DFT results

Sr2TiSnO6 (I4/m, No. 87), -2.4% biaxial strain in the (001) plane; PBE; lattice parameter along the a axis: 5.514 Å; cell parameter along the c axis: 8.258 Å; crystal density: 5.790 g cm⁻³; mean distance to the closest neighbouring atom: 2.096 Å; minimum first-shell distance around Sn: 2.035 Å; longest Sn bond length in the first coordination shell: 2.106 Å
Sr2HfTiO6 (P4/m), +0.75% biaxial strain in the (001) plane; PBE; lattice parameter along the a axis: 5.710 Å; cell parameter along the c axis: 4.067 Å; crystal density: 6.232 g cm⁻³; mean distance to the closest neighbouring atom: 2.140 Å; minimum first-shell distance around Hf: 2.034 Å; longest Hf bond length in the first coordination shell: 2.087 Å
β-PbF2; PBEsol; lattice parameter along the a axis: 5.891 Å; crystal density: 7.965 g cm⁻³; mean distance to the closest neighbouring atom: 2.551 Å; minimum first-shell distance around F: 2.551 Å; longest F bond length in the first coordination shell: 2.551 Å; vs measured: a = 5.93 Å (β, fluorite, 298 K), density = 7.763 g/cm³ (fluorite, single crystal, 291 K)
Ba2SrHfTi2O9 (Cmmm, No. 65), +1% biaxial strain in the (001) plane; r²SCAN; lattice parameter along the a axis: 5.754 Å; cell parameter along the b axis: 17.23 Å; cell parameter along the c axis: 4.020 Å; crystal density: 6.504 g cm⁻³; mean distance to the closest neighbouring atom: 2.158 Å; minimum first-shell distance around Sr: 2.835 Å
Hg4Sn2S5Te (P3m1, No. 156); r²SCAN; lattice parameter along the a axis: 4.046 Å; cell parameter along the c axis: 19.56 Å; crystal density: 7.948 g cm⁻³; mean distance to the closest neighbouring atom: 2.811 Å; minimum first-shell distance around Sn: 2.808 Å; longest Sn bond length in the first coordination shell: 3.021 Å
Li2ScCoF7 (Imma); PBE+U; lattice parameter along the a axis: 7.537 Å; cell parameter along the b axis: 10.59 Å; cell parameter along the c axis: 7.053 Å
Mg3Cd5 (P3m1, No. 156), +1.5% uniaxial strain along [1-100]; PBEsol; lattice parameter along the a axis: 3.177 Å; cell parameter along the c axis: 19.55 Å; crystal density: 6.224 g cm⁻³; mean distance to the closest neighbouring atom: 3.025 Å; minimum first-shell distance around Cd: 3.019 Å; longest Cd bond length in the first coordination shell: 3.177 Å
14H-SiC; r²SCAN; lattice parameter along the a axis: 3.078 Å; cell parameter along the c axis: 35.23 Å; crystal density: 3.224 g cm⁻³; mean distance to the closest neighbouring atom: 1.885 Å; minimum first-shell distance around C: 1.884 Å; longest C bond length in the first coordination shell: 1.893 Å; vs measured: a = 3.08, c = 35.277 Å (diffraction); SiC (phase not stated): density = 3.21 g/cm³ (platelets)
LiLaV2O7 (I-4m2, No. 119), +2% uniaxial strain along [110]; r²SCAN; lattice parameter along the a axis: 3.703 Å; cell parameter along the c axis: 18.85 Å; crystal density: 4.623 g cm⁻³; mean distance to the closest neighbouring atom: 1.906 Å; minimum first-shell distance around La: 2.590 Å; longest La bond length in the first coordination shell: 2.668 Å
Sc3InGaN5 (I4mm, No. 107), -0.5% uniaxial strain along [001]; PBEsol; lattice parameter along the a axis: 3.167 Å; cell parameter along the c axis: 22.23 Å; crystal density: 5.801 g cm⁻³; mean distance to the closest neighbouring atom: 2.158 Å; minimum first-shell distance around Sc: 2.115 Å; longest Sc bond length in the first coordination shell: 2.323 Å
NaSb2NbO6 (P4mm), at 2 GPa; PBE+D3(BJ); lattice parameter along the a axis: 3.832 Å; cell parameter along the c axis: 9.581 Å; crystal density: 5.374 g cm⁻³; mean distance to the closest neighbouring atom: 2.071 Å; longest Sb bond length in the first coordination shell: 2.245 Å; relative volume change: -2.381 %
RbH8InN4 (P4/n, No. 85), -1.5% biaxial strain in the (001) plane; PBEsol; lattice parameter along the a axis: 7.477 Å; cell parameter along the c axis: 5.487 Å; crystal density: 2.862 g cm⁻³; mean distance to the closest neighbouring atom: 1.242 Å; minimum first-shell distance around H: 1.028 Å; longest H bond length in the first coordination shell: 1.030 Å
RhCuAl4 (P4/mmm, No. 123); PBEsol; lattice parameter along the a axis: 4.242 Å; cell parameter along the c axis: 5.447 Å; crystal density: 4.648 g cm⁻³; mean distance to the closest neighbouring atom: 2.520 Å
Zr2Sn2SSe7 (Cm), -3% biaxial strain in the (100) plane; PBE+D3(BJ); lattice parameter along the a axis: 25.26 Å; cell parameter along the b axis: 3.634 Å; cell parameter along the c axis: 6.481 Å; crystal density: 5.774 g cm⁻³; mean distance to the closest neighbouring atom: 2.646 Å; minimum first-shell distance around S: 2.492 Å
Bi2Se3, two-dimensional (2D) nanosheet; r²SCAN; lattice parameter along the a axis: 4.156 Å; mean distance to the closest neighbouring atom: 2.903 Å; separation of the outermost nuclei along the surface normal: 6.995 Å
Eu2FeF6 (Cmce, No. 64); PBE+U; lattice parameter along the a axis: 17.04 Å; cell parameter along the b axis: 5.847 Å; cell parameter along the c axis: 5.838 Å
CaZn2 (Imma, No. 74); PBEsol; lattice parameter along the a axis: 4.508 Å; cell parameter along the b axis: 7.237 Å; cell parameter along the c axis: 7.393 Å; crystal density: 4.704 g cm⁻³; mean distance to the closest neighbouring atom: 2.751 Å; minimum first-shell distance around Ca: 3.075 Å; vs measured: a = 4.591, b = 7.337, c = 7.667 Å (on the paper's own axes)
Co3CdN (Pm-3m, No. 221); PBEsol; lattice parameter along the a axis: 3.787 Å; crystal density: 9.269 g cm⁻³; mean distance to the closest neighbouring atom: 2.051 Å; vs measured: a = 3.842 Å (powder XRD)
WTi4C5 (R-3m, No. 166), +2% biaxial strain in the (10-10) plane; PBE; lattice parameter along the a axis: 3.057 Å; cell parameter along the c axis: 38.47 Å; crystal density: 6.864 g cm⁻³; mean distance to the closest neighbouring atom: 2.164 Å; minimum first-shell distance around W: 2.176 Å; longest W bond length in the first coordination shell: 2.198 Å
CoNiSi2 (Pmm2), -0.5% uniaxial strain along [001]; PBEsol; lattice parameter along the a axis: 2.870 Å; cell parameter along the b axis: 3.295 Å; cell parameter along the c axis: 4.682 Å; crystal density: 6.517 g cm⁻³; mean distance to the closest neighbouring atom: 2.333 Å; minimum first-shell distance around Co: 2.326 Å
CrTi2VC4 (C2/m, No. 12), +0.8% biaxial strain in the (100) plane; r²SCAN; lattice parameter along the a axis: 9.866 Å; cell parameter along the b axis: 2.994 Å; cell parameter along the c axis: 5.190 Å; crystal density: 5.426 g cm⁻³; mean distance to the closest neighbouring atom: 2.096 Å; minimum first-shell distance around Ti: 2.143 Å
Lu4PdGe8 (Pmm2, No. 25), at 5 GPa; PBEsol; lattice parameter along the a axis: 3.838 Å; cell parameter along the b axis: 3.906 Å; cell parameter along the c axis: 15.70 Å; crystal density: 9.790 g cm⁻³; mean distance to the closest neighbouring atom: 2.635 Å; minimum first-shell distance around Pd: 2.375 Å
In3PAsBi (Imm2, No. 44); PBEsol; lattice parameter along the a axis: 4.392 Å; cell parameter along the b axis: 4.393 Å; cell parameter along the c axis: 18.76 Å; crystal density: 6.049 g cm⁻³; mean distance to the closest neighbouring atom: 2.658 Å
HfSn3O8 (I-42m, No. 121), at 7.5 GPa; r²SCAN; lattice parameter along the a axis: 4.996 Å; cell parameter along the c axis: 10.50 Å; crystal density: 8.396 g cm⁻³; mean distance to the closest neighbouring atom: 2.006 Å; minimum first-shell distance around Sn: 1.968 Å; longest Sn bond length in the first coordination shell: 2.027 Å
LiFeP (P4/nmm, No. 129), +1.5% uniaxial strain along [001]; r²SCAN; lattice parameter along the a axis: 3.663 Å; cell parameter along the c axis: 5.930 Å; crystal density: 3.914 g cm⁻³; mean distance to the closest neighbouring atom: 2.352 Å; minimum first-shell distance around Li: 2.677 Å; longest Li bond length in the first coordination shell: 2.751 Å; vs measured: unstrained LiFeP (tetragonal Cu2Sb type, P4/nmm): a = 3.694, c = 6.045 Å (powder X-ray diffraction)
InAlBi2 (P-4m2, No. 115), +1.6% biaxial strain in the (001) plane; PBE; lattice parameter along the a axis: 4.772 Å; cell parameter along the c axis: 6.519 Å; crystal density: 6.261 g cm⁻³; mean distance to the closest neighbouring atom: 2.859 Å; minimum first-shell distance around Bi: 2.826 Å; longest Bi bond length in the first coordination shell: 2.956 Å
KMnP (P4/nmm, No. 129), at 4 GPa; PBE (remark: not the ground state); lattice parameter along the a axis: 3.734 Å; cell parameter along the c axis: 8.240 Å; crystal density: 3.614 g cm⁻³; mean distance to the closest neighbouring atom: 2.548 Å; minimum first-shell distance around K: 3.077 Å; longest K bond length in the first coordination shell: 3.601 Å; vs measured: KMnP (P4/nmm) at ambient pressure: a = 4.235 Å (powder, 12 K, neutron diffraction)
IrNi3Si4 (Pm, No. 6); PBE; lattice parameter along the a axis: 5.257 Å; cell parameter along the b axis: 3.364 Å; cell parameter along the c axis: 5.829 Å; crystal density: 7.744 g cm⁻³; mean distance to the closest neighbouring atom: 2.323 Å; lattice parameter β (conventional cell): 90.02 degrees
alpha-Al2O3 (R-3c, No. 167), at 12 GPa; PBEsol; lattice parameter along the a axis: 4.706 Å; cell parameter along the c axis: 12.81 Å; crystal density: 4.135 g cm⁻³; mean distance to the closest neighbouring atom: 1.834 Å; minimum first-shell distance around O: 1.834 Å; longest O bond length in the first coordination shell: 1.945 Å; vs measured: Al2O3 (corundum, R-3c) at ambient pressure: a = 4.75, c = 12.97 Å (hexagonal axes); Al2O3 (hexagonal, R-3c) at ambient pressure: density = 3.99 g/cm³ (298 K)
ZrTiSe2Te2 (P2/m, No. 10), -2.4% biaxial strain in the (001) plane; PBE+D3(BJ); lattice parameter along the a axis: 6.115 Å; cell parameter along the b axis: 3.587 Å; cell parameter along the c axis: 6.487 Å; crystal density: 6.446 g cm⁻³; mean distance to the closest neighbouring atom: 2.652 Å; minimum first-shell distance around Se: 2.591 Å
Mo2SSe3 (P-3m1, No. 164); PBE+D3(BJ); lattice parameter along the a axis: 3.244 Å; cell parameter along the c axis: 25.14 Å; crystal density: 6.678 g cm⁻³; mean distance to the closest neighbouring atom: 2.486 Å
FePtNi2 (R-3m, No. 166), -0.5% uniaxial strain along [0001]; PBEsol; lattice parameter along the a axis: 2.610 Å; cell parameter along the c axis: 24.51 Å; crystal density: 12.68 g cm⁻³; mean distance to the closest neighbouring atom: 2.479 Å; minimum first-shell distance around Ni: 2.436 Å; longest Ni bond length in the first coordination shell: 2.643 Å